ordered HgS$_{0.25}$Se$_{0.75}$ [Amm2, no. 38] by PET-OMat-S (machine-learned potential) -> volume 30 Å³ per atom
Al$_{5}$Co$_{4}$Mn [P4/mmm, no. 123], lattice fixed to that of MnCo$_{4}$Ga$_{5}$ by PBEsol -> density of states within about 0.2 eV of the Fermi level 0.421 states/eV per atom, spin polarisation near the Fermi level 4.04 %, largest spin moment on one atom 2.219 μB, magnetocrystalline anisotropy (positive for an easy axis) 0.049 meV/atom, magnetocrystalline anisotropy per volume (positive for an easy axis) 0.669 MJ/m³, orbital moment of the most magnetic element 0.030 μB
Al$_{5}$GaP$_{4}$Sb$_{2}$ [Cm, no. 8] by rSCAN (remark: doubtful: it includes the strain energy of another functional's geometry) -> formation energy -0.5 eV per atom
B2 CsBr, ε$_{biax}$ = -0.8% in the (110) plane by DD-r2SCANH -> theoretical band gap 7.1 eV; vs measured: unstrained CsBr (Pm-3m): band gap = 7.3 eV
Ni$_{4}$CoY$_{2}$Si$_{3}$ [P-4m2, no. 115] by LDA (VWN) -> density of states within about 0.2 eV of the Fermi level 0.863 states/eV per atom, spin polarisation near the Fermi level -21.53 %, largest spin moment on one atom 1.390 μB
Cd$_{4}$SSe$_{2}$Te [P2/m, no. 10] by PBEsol -> volume 23 Å³ per atom
Co2AgGe4 [R-3m] by PBEsol -> density of states within about 0.2 eV of the Fermi level 0.455 states/eV per atom, shear modulus (Hill average) 45.86 GPa, Young's modulus (Hill average) 122.0 GPa, elastic constant C11 176.7 GPa, elastic constant C12 102.4 GPa, elastic constant C13 70.82 GPa
Ga3Al3N5Sb [Pmm2] by LDA -> density of states within about 0.4 eV of the Fermi level 0.114 states/eV per atom
ordered InP$_{0.4}$As$_{0.6}$ [I-4m2, no. 119] by r2SCAN -> volume 27 Å³ per atom
In$_{4}$AuPdLa$_{12}$ [P-62m, no. 189], ε$_{biax}$ = -0.75% in the (0001) plane by BEEF-vdW -> theoretical band gap 0.0 eV
C$_{10}$H$_{6}$Cl$_{2}$N$_{2}$S$_{2}$ [P-1, no. 2], pressurized to 1 GPa by HSE06+D3 -> theoretical band gap 3.3 eV
Sn2ZnSSe2 [Cmc21] by PET-MAD-S 1.6 (machine-learned potential) (remark: without LO-TO splitting) -> highest zone-center phonon 286 cm⁻¹
ZnCdGe$_{2}$As$_{4}$ [I-4, no. 82], ε_[001] = +1.6%, uniaxial by PBEsol -> energy relative to the unstrained cell 1.040 meV/atom, uniaxial stress, positive in tension 0.902 GPa
Cr$_{5}$RbS$_{8}$ [C2/m, no. 12] by AM05 -> magnetic moment 1.1 μB per atom
rhombohedral Cr$_{2}$Se$_{3}$, ε$_{biax}$ = -3% in the (0001) plane by PBEsol -> density of states within about 0.2 eV of the Fermi level 0.280 states/eV per atom, spin polarisation near the Fermi level 53.37 %, largest spin moment on one atom 2.831 μB, energy relative to the unstrained cell 14.48 meV/atom, mean in-plane stress, positive in tension -3.735 GPa; vs measured: unstrained Cr2Se3 (R-3): ordered moment = 2.6 μB (for Cr, 6.5 K, quoted from the magnetic structure study of Adachi et al.)
TiZr$_{4}$ScGe$_{4}$ [P4/m, no. 83] by rMS-RPBEl (remark: doubtful: it includes the strain energy of another functional's geometry) -> formation energy -0.8 eV per atom